Calculated properties

We ran PBEsol on hcp Ag (space group P6₃/mmc) (+1.5% biaxial strain in the (0001) plane) and found that its lattice strain Δd/d_0 of the (0001) planes is -1.197 %.
When cubic perovskite CdCsF₃ (space group Pm-3m) (+2.4% shear strain between [001] and [110]) is calculated with GLLB-SC, the theoretical minimum direct band gap is 7.182 eV.
When SnSiC₂ (space group P3m1) is calculated with LDA, the volume is 13 A^3/atom.
We ran LDA on MnSbSe₂I (space group C2/m) (no spin) and found that its volume is 22 A^3/atom. Experimentally, MnSbSe2I (C2/m) has a volume of 27.15 Å³/atom (153 K, diffraction).
We ran r²SCAN on Tl4Fe3CoO8 (space group P2) and found that its largest atomic spin magnetic moment is 4.050 Bohr magnetons.
When PdGe (space group I-4m2) is calculated with PBE, the DOS within ~0.2 eV of E_F is 0.510 states/eV per atom.
We ran PBE on MoTiSi₄ (space group Amm2) and found that its DOS within ~0.2 eV of E_F is 0.560 states/eV per atom.
We ran PET-OMat-S (machine-learned potential) on AlNb₂C MAX phase (+1.5% biaxial strain in the (0001) plane) and found that its volume is 15 A^3/atom.
When SnMg₂GeO₆ (space group R3) is calculated with vdW-DF-C09 (remark: doubtful: it includes the strain energy of another functional's geometry), the enthalpy of formation is -2.4 eV/atom.
We ran SevenNet-0 (machine-learned potential) on Hf₃TiC₃N (space group R3m) and found that its bulk modulus is 255 GPa.
When AlRuCe₂O₆ (space group P4/mmm) (at 5 GPa) is calculated with PET-OMat-S (machine-learned potential), the volume is 11 A^3/atom.
When SrB6 (space group Pm-3m) is calculated with vdW-DF-C09, the frequency of the lowest Γ-point optical mode (negative values denote imaginary frequencies) is 168.7 1/cm.